DFT (r2SCAN) run on Au2WS4 [P-42m] finished: calculated direct gap Eg,dir = 1.038 eV
HSE06@PBE run on cubic LaAlO3 finished: calculated direct gap Eg,dir = 5.347 eV; vs experimental value: LaAlO3 (perovskite, R-3c): band gap 5.6 eV
revPBE+D3(BJ) run on Cs2PbSnI6 [P4/m] finished: calculated direct gap Eg,dir = 0.613 eV; vs experimental value: Cs2PbSnI6 (alloy, Pnma): band gap 1.35 eV (film, optical absorption onset)
GW (G₀W₀@PBE) run on SnSi2O6 [C2], (100) plane strained biaxially by +2.4% finished: calculated direct gap Eg,dir = 6.309 eV